DFT results

Na₆CdTe₄ (space group P4̄2m)
functional: r2SCAN+rVV10
remark: without LO-TO splitting
highest zone-center phonon frequency: 208 cm-1

K2Ca3Si3O10 (space group P-1)
functional: r2SCAN meta-GGA
remark: without LO-TO splitting
highest zone-center phonon frequency: 1076 cm-1

CsTlO₂ (space group C2/c)
functional: r2SCAN meta-GGA
remark: without LO-TO splitting
highest zone-center phonon frequency: 585 cm-1

NaLi₂Cl₃ (space group Cmc2₁)
functional: r2SCAN meta-GGA
remark: without LO-TO splitting
highest zone-center phonon frequency: 371 cm-1

NaLiF₂ (space group P4̄m2)
functional: r2SCAN+rVV10
remark: without LO-TO splitting
highest zone-center phonon frequency: 482 cm-1

CsCdNbTe4 (space group I-4)
functional: r2SCAN meta-GGA
remark: without LO-TO splitting
highest zone-center phonon frequency: 258 cm-1

ZnThN₂ (space group Cmc2₁)
functional: r2SCAN+rVV10
remark: without LO-TO splitting
highest zone-center phonon frequency: 677 cm-1

SrMg₂Cl₆ (space group P3̄1m)
functional: r2SCAN+rVV10
remark: without LO-TO splitting
highest zone-center phonon frequency: 308 cm-1

CsScS₂ (space group P6₃/mmc)
functional: r2SCAN+rVV10
remark: without LO-TO splitting
highest zone-center phonon frequency: 368 cm-1

LiZn4P3 (space group R3m)
functional: r2SCAN+rVV10
remark: without LO-TO splitting
highest zone-center phonon frequency: 357 cm-1

Cs₃Bi₂Cl₉ (space group P3̄m1)
functional: r2SCAN+rVV10
remark: without LO-TO splitting
highest zone-center phonon frequency: 291 cm-1

Ba₂SrI₆ (space group Immm)
functional: r2SCAN+rVV10
remark: without LO-TO splitting
highest zone-center phonon frequency: 98 cm-1

MgCdZnP₂ (space group P2/m)
functional: r2SCAN meta-GGA
remark: without LO-TO splitting
highest zone-center phonon frequency: 316 cm-1

TlScO₂ (space group R3̄m)
functional: HSE06 hybrid DFT
remark: without LO-TO splitting
highest zone-center phonon frequency: 522 cm-1

sphalerite-type CdSe
functional: r2SCAN meta-GGA
remark: without LO-TO splitting
highest zone-center phonon frequency: 163 cm-1
observed: zone-centre TO phonon 169 cm⁻¹ (zincblende, 300 K)

ZrV₂O₇ (space group R3̄m)
functional: r2SCAN meta-GGA
remark: without LO-TO splitting
highest zone-center phonon frequency: 1025 cm-1
observed: ZrV2O7 (Pa-3): highest zone-centre phonon 1023 cm⁻¹ (powder, 295 K, Raman)

CsSeCN (space group P4/nmm)
functional: r2SCAN+rVV10
remark: without LO-TO splitting
highest zone-center phonon frequency: 2079 cm-1
observed: CsSeCN (Pnma): highest zone-centre phonon 2057 cm⁻¹ (powder, Raman)

half-Heusler LiMgSb
functional: r2SCAN meta-GGA
remark: without LO-TO splitting
highest zone-center phonon frequency: 274 cm-1

Hg₂WTe₂O₈ (space group C2/c)
functional: HSE06 hybrid DFT
remark: without LO-TO splitting
highest zone-center phonon frequency: 966 cm-1

Li4Al3Si3O12Cl (space group P-43n)
functional: r2SCAN+rVV10
remark: without LO-TO splitting
highest zone-center phonon frequency: 1041 cm-1

NaAsF₆ (space group Fm3̄m)
functional: r2SCAN meta-GGA
remark: without LO-TO splitting
highest zone-center phonon frequency: 694 cm-1

LiMgN (space group P4/nmm)
functional: r2SCAN meta-GGA
remark: without LO-TO splitting
highest zone-center phonon frequency: 636 cm-1

Li₂O₂ (space group P6̄2m)
functional: r2SCAN meta-GGA
remark: without LO-TO splitting
highest zone-center phonon frequency: 895 cm-1
observed: Li2O2 (P63/mmc): highest zone-centre phonon 788 cm⁻¹ (powder, Raman)

Rb4WO5 (space group Cm)
functional: r2SCAN meta-GGA
remark: without LO-TO splitting
highest zone-center phonon frequency: 854 cm-1

ZrV₂O₆F₂ (space group C2/m)
functional: r2SCAN+rVV10
remark: without LO-TO splitting
highest zone-center phonon frequency: 1017 cm-1

LiZrPdTl (space group F4̄3m)
functional: r2SCAN+rVV10
remark: without LO-TO splitting
highest zone-center phonon frequency: 365 cm-1

LiGeBr₃ (space group R3̄)
functional: r2SCAN+rVV10
remark: without LO-TO splitting
highest zone-center phonon frequency: 244 cm-1

SiAsCl (space group Pmn2₁)
functional: r2SCAN+rVV10
remark: without LO-TO splitting
highest zone-center phonon frequency: 527 cm-1

KBi₂InO₆ (space group R3)
functional: r2SCAN meta-GGA
remark: without LO-TO splitting
highest zone-center phonon frequency: 647 cm-1

BaSbO₃ (space group P1̄)
functional: r2SCAN meta-GGA
remark: without LO-TO splitting
highest zone-center phonon frequency: 668 cm-1
observed: BaSbO3 (breathing-distorted cubic perovskite, Fm-3m): highest zone-centre phonon 672 cm⁻¹ (powder, Raman scattering)

MgZrN₂ (space group R3̄m)
functional: r2SCAN meta-GGA
remark: without LO-TO splitting
highest zone-center phonon frequency: 642 cm-1

LiBe₃AlS₅ (space group P1)
functional: r2SCAN meta-GGA
remark: without LO-TO splitting
highest zone-center phonon frequency: 592 cm-1